Calculated properties

CaCoC (P42/mmc) by r2SCAN => maximum magnetic moment on an individual atom 1.66 μ_B, Js 0.00 T, absolute value of the spin polarization at EF 0.00 %, energy by which FM order is favored over the best competing order -131 meV per magnetic atom
CoSc3Si2 (No. 62) by r2SCAN (remark: the magnetic order is undecided) => maximum magnetic moment on an individual atom 0.81 μ_B, Js 0.02 T, absolute value of the spin polarization at EF 16 %, energy by which FM order is favored over the best competing order 0.0 meV per magnetic atom
Co2DyGe2 (No. 139) by r2SCAN (remark: 4f moments left out) => maximum magnetic moment on an individual atom 0.90 μ_B, Js 0.00 T, absolute value of the spin polarization at EF 0.00 %, energy by which FM order is favored over the best competing order -28 meV per magnetic atom
gamma-FeLiO2 (No. 141) by r2SCAN => maximum magnetic moment on an individual atom 3.84 μ_B, Js 0.00 T, energy by which FM order is favored over the best competing order -234 meV per magnetic atom; vs observed: ordered moment = 4.5 μB (tetragonal, for Fe, 77 K)
Li2NiMnP2O8 (No. 26) by r2SCAN+U => maximum magnetic moment on an individual atom 4.22 μ_B, Js 0.24 T, energy by which FM order is favored over the best competing order -14 meV per magnetic atom
IrY4Te (No. 62) by r2SCAN (remark: the magnetic order is undecided) => maximum magnetic moment on an individual atom 0.05 μ_B, Js 0.03 T, absolute value of the spin polarization at EF 0.00 %
orthoferrite FeTmO3 by r2SCAN+U+rVV10 (remark: 4f moments left out) => maximum magnetic moment on an individual atom 3.92 μ_B, Js 0.00 T, energy by which FM order is favored over the best competing order -207 meV per magnetic atom; vs observed: saturation magnetisation = 0.0141 T (orthoferrite, weak net moment of canted antiferromagnet)
Li3Hf2V3O10 (P-1) by r2SCAN+U => maximum magnetic moment on an individual atom 1.53 μ_B, Js 0.00 T, energy by which FM order is favored over the best competing order -11 meV per magnetic atom
IrRhGd2 (No. 225) by r2SCAN => maximum magnetic moment on an individual atom 7.09 μ_B, Js 1.97 T, absolute value of the spin polarization at EF 46 %, energy by which FM order is favored over the best competing order 21 meV per magnetic atom
HfCoGe (P-62m) by r2SCAN => maximum magnetic moment on an individual atom 1.28 μ_B, Js 0.00 T, absolute value of the spin polarization at EF 0.00 %, energy by which FM order is favored over the best competing order -67 meV per magnetic atom
La2Te (No. 62) by r2SCAN+rVV10 (remark: the magnetic order is undecided) => maximum magnetic moment on an individual atom 0.24 μ_B, Js 0.00 T, absolute value of the spin polarization at EF 0.00 %, energy by which FM order is favored over the best competing order -2 meV per magnetic atom
MoNaO3 (No. 221) by r2SCAN (remark: the magnetic order is undecided) => maximum magnetic moment on an individual atom 0.09 μ_B, Js 0.03 T, absolute value of the spin polarization at EF 5 %, energy by which FM order is favored over the best competing order 1 meV per magnetic atom
Co11Lu3B4 (No. 191) by r2SCAN (remark: the magnetic order is undecided) => maximum magnetic moment on an individual atom 1.96 μ_B, Js 0.60 T, absolute value of the spin polarization at EF 55 %, energy by which FM order is favored over the best competing order 2 meV per magnetic atom
Mn (No. 229) by r2SCAN => maximum magnetic moment on an individual atom 3.83 μ_B, Js 0.00 T, absolute value of the spin polarization at EF 0.00 %, energy by which FM order is favored over the best competing order -259 meV per magnetic atom; vs observed: Mn (I-43m): ordered moment = 0.6 μB (for Mn)
CuRu3Ca2Ge4 (No. 115) by r2SCAN (remark: the magnetic order is undecided) => maximum magnetic moment on an individual atom 0.24 μ_B, Js 0.00 T, absolute value of the spin polarization at EF 0.00 %, energy by which FM order is favored over the best competing order -1 meV per magnetic atom
Cd2Ru2O7 (Fd-3m) by r2SCAN => maximum magnetic moment on an individual atom 1.34 μ_B, Js 0.00 T, energy by which FM order is favored over the best competing order -129 meV per magnetic atom
Fe3Pd4Cu (P4/mmm) by r2SCAN => maximum magnetic moment on an individual atom 3.31 μ_B, Js 1.15 T, absolute value of the spin polarization at EF 58 %, energy by which FM order is favored over the best competing order 5 meV per magnetic atom
Al5FeMn4 (No. 123) by r2SCAN => maximum magnetic moment on an individual atom 3.15 μ_B, Js 0.00 T, absolute value of the spin polarization at EF 0.00 %, energy by which FM order is favored over the best competing order -40 meV per magnetic atom
Pb3NiLa5 (No. 193) by r2SCAN (remark: the magnetic order is undecided) => maximum magnetic moment on an individual atom 0.06 μ_B, Js 0.03 T, energy by which FM order is favored over the best competing order 3 meV per magnetic atom
Al4V2Sc (No. 139) by r2SCAN => maximum magnetic moment on an individual atom 1.57 μ_B, Js 0.00 T, absolute value of the spin polarization at EF 0.00 %, energy by which FM order is favored over the best competing order -133 meV per magnetic atom
MnNaAsO4 (No. 62) by r2SCAN+U => maximum magnetic moment on an individual atom 4.22 μ_B, Js 0.00 T, energy by which FM order is favored over the best competing order -13 meV per magnetic atom
L21 GaMnRu2 by r2SCAN => maximum magnetic moment on an individual atom 3.02 μ_B, Js 0.00 T, absolute value of the spin polarization at EF 0.00 %, energy by which FM order is favored over the best competing order -47 meV per magnetic atom
Co3B2O6 kotoite by r2SCAN (remark: the magnetic order is undecided) => maximum magnetic moment on an individual atom 2.57 μ_B, Js 0.34 T, energy by which FM order is favored over the best competing order -13 meV per magnetic atom
CrNb4Si3 (No. 140) by r2SCAN => maximum magnetic moment on an individual atom 2.49 μ_B, Js 0.00 T, absolute value of the spin polarization at EF 0.00 %, energy by which FM order is favored over the best competing order -288 meV per magnetic atom